Simulation summary

K3Np2O7 (C2) | r2SCAN meta-GGA | mean atomic volume 16.8 Å³ per atom
ZnCN<sub>2</sub> (110) grown on ZnSb (010) | r²SCAN+rVV10 with HSE06 band edges | valence band offset (ZnCN<sub>2</sub> relative to ZnSb) -2.53 eV | conduction band offset (ZnCN<sub>2</sub> relative to ZnSb) 1.82 eV
ordered BeSnAs<sub>0.5</sub>P<sub>1.5</sub> (C2, no. 5) | HSE06 + spin-orbit coupling | intrinsic thermopower at 900 K with a scattering rate proportional to the density of states 247 μV K⁻¹
Nb<sub>3</sub>CrBa<sub>4</sub>O<sub>12</sub> (Im-3m, no. 229) | r2SCAN meta-GGA | mean spins by Hirshfeld partitioning (Cr) 2.53 μB
PaMgTl<sub>2</sub>Se<sub>4</sub> (P2/m, no. 10) | r²SCAN+rVV10 | E<sub>coh</sub> 4.17 eV/atom | D<sub>calc</sub> 7.28 g/cm3
Ag<sub>3</sub>NSeO<sub>3</sub> (R3c, no. 161) | r2SCAN meta-GGA | O c-axis RMS displacement at 298 K 0.162 Å | O RMS displacement ⊥ c at 298 K 0.137 Å
AuCrTi<sub>2</sub> (P4/mmm, no. 123) | r2SCAN meta-GGA | EFG tensor eigenvalue V<sub>zz</sub> for Au -23.2 ×10²¹ V/m² | gold electric field gradient (EFG) asymmetry parameter 0.00 | unsigned quadrupole coupling constant (QCC) of Au 307 MHz | highest Au NQR frequency 153 MHz
Zn<sub>8</sub>AuSc<sub>3</sub> (R3m, no. 160) | r2SCAN meta-GGA | EFG tensor eigenvalue V<sub>zz</sub> for Au -0.41 ×10²¹ V/m² | gold electric field gradient (EFG) asymmetry parameter 0.00 | unsigned quadrupole coupling constant (QCC) of Au 5.43 MHz | highest Au NQR frequency 2.71 MHz
marcasite-type RuSb2 (Pnnm) | revTPSS | ΔH<sub>f</sub> -0.27 eV/atom [expt.: formation enthalpy = -50.4 kJ/mol (by direct synthesis calorimetry)]
YAG (YAG), W replacing Y | r²SCAN with HSE06 band edges | acceptor ionization energy (-/0) 5.96 eV | (-/0) thermodynamic transition level below the conduction band edge 0.30 eV
HgCd2Se2S (Cmc21) | r²SCAN+rVV10 | rms atomic displacement of mercury per Cartesian direction at 0 K 0.048 Å | rms atomic displacement of cadmium per Cartesian direction at 0 K 0.049 Å | rms atomic displacement of selenium per Cartesian direction at 0 K 0.047 Å | rms atomic displacement of sulfur per Cartesian direction at 0 K 0.054 Å
TeSe (P1, no. 1) | HSE06 + spin-orbit coupling | intrinsic Seebeck coefficient along the direction of highest electrical conductivity at 600 K 61 μV K⁻¹ | intrinsic thermopower along the second most conductive direction at 900 K 23 μV K⁻¹ | S (undoped, third-best conducting axis, 900 K) -31 μV K⁻¹